With PET-MAD-S 1.6 (machine-learned potential), we obtain for WZrN (space group P4/nmm) a compression modulus of 178 GPa.
With GGA-PBEsol, we obtain for V (space group Im-3m) a compression modulus of 198 GPa. When V (Im-3m) is measured, the bulk modulus is 158 GPa.
Calculations on rock-salt yttrium monosulfide (space group Fm3̄m) (external pressure of 1.5 GPa) with GGA-PBEsol yield a compression modulus of 111 GPa. Experimentally, YS (Fm-3m) at ambient pressure has a bulk modulus of 93 GPa.
With PET-OMAD-S (machine-learned potential), we obtain for 3C-silicon carbide (space group F4̄3m) (external pressure of 4 GPa) a compression modulus of 228 GPa. In the lab, SiC (zinc blende (3C, beta), F-43m) at ambient pressure shows a bulk modulus of 225 GPa (quoted earlier experiment).
Calculations on cubic cadmium selenide (space group F4̄3m) ([001] axis strained uniaxially by -1.6%) with GGA-PBEsol yield a compression modulus of 53 GPa. In experiments on unstrained CdSe (P63mc), the bulk modulus is 54 GPa (polycrystal, 298 K).
With PET-OMAD-S (machine-learned potential), we obtain for wurtzite MgSe (space group P63mc) a compression modulus of 49 GPa. As measured, MgSe (Fm-3m) has a bulk modulus of 62.8 GPa (powder, energy-dispersive X-ray diffraction under pressure).
Calculations on hcp yttrium (space group P6₃/mmc) with GGA-PBEsol yield a compression modulus of 42 GPa. Measurements on it find a bulk modulus of 40 GPa (hcp, equation of state fit).
With MACE-MPA-0 (machine-learned potential), we obtain for Ga2AlAs2Sb (space group I-4m2) a compression modulus of 59 GPa.
Calculations on NiAs-type PtSn (space group P63/mmc) (at 4 GPa) with PET-OMAD-S (machine-learned potential) yield a compression modulus of 157 GPa.
With PET-OMAD-S (machine-learned potential), we obtain for Cu3AlIn2O6 (space group C2/m) a compression modulus of 147 GPa.
Calculations on β-lithium antimonide (external pressure of 3 GPa) with GGA-PBEsol yield a compression modulus of 45 GPa.
Calculations on Ru2GeSi (space group P4/mmm) with PET-OMat-S (machine-learned potential) yield a compression modulus of 226 GPa.
With GGA-PBEsol, we obtain for wurtzite CuI (space group P63mc) a compression modulus of 49 GPa. As measured, CuI (F-43m) has a bulk modulus of 36.6 GPa (powder, high-pressure neutron diffraction).
With GGA-PBEsol, we obtain for PbSnSe₂ (space group P4/mmm) a compression modulus of 56 GPa.
With GGA-PBEsol, we obtain for ScAl2N3 (space group P3m1) a compression modulus of 176 GPa.
Calculations on ordered Ga₀.₅Al₀.₅As (space group P4̄m2) (lattice fixed to that of GaAlP₂) with GGA-PBEsol yield a compression modulus of 115 GPa.
With GGA-PBEsol, we obtain for HfZrGeSi (space group P4/mmm) a compression modulus of 123 GPa.
Calculations on ZrHf₂C₃ (space group P3̄m1) with PET-OMAD-S (machine-learned potential) yield a compression modulus of 225 GPa.
With CHGNet 0.3.0 (machine-learned potential), we obtain for Au₂Lu (space group I4/mmm) (lattice fixed to that of ScAu₂) a compression modulus of 151 GPa.
Calculations on cubic Ca₃PCl₃ with PET-MAD-S 1.6 (machine-learned potential) yield a compression modulus of 41 GPa.
With GGA-PBEsol, we obtain for NbAgCuAl (space group P4mm) a compression modulus of 150 GPa.
Calculations on ScInN2 (space group R-3m) (+1.8% shear strain between [0001] and [1-100]) with GGA-PBEsol yield a compression modulus of 196 GPa.
Calculations on B20 CoSi (space group P213) with GGA-PBEsol yield a compression modulus of 242 GPa. Experimentally, it has a bulk modulus of 207 GPa.
Calculations on ScLaAs₂ (space group P4/mmm) with PET-OMAD-S (machine-learned potential) yield a compression modulus of 64 GPa.